formula & symmetry & system & functional & calculated band gap [eV] & lab value \\
\hline
C3H12TlN & #160 & at 3 GPa & HSE06+D3 & 5.54 & - \\
Mg2PN3 & Cmc21 & -1.2% biaxial strain in the (100) plane & DD-r2SCANH & 6.25 & unstrained Mg2PN3 (Cmc21): band gap 5.0 eV (powder, diffuse reflectance) \\
CaPdPtGe2 & I-4m2 & - & PBEsol+DMFT & 0.00 & - \\
Ga3AlPAs3 & #156 & +2% biaxial strain in the (10-10) plane & B3PW91 & 1.81 & - \\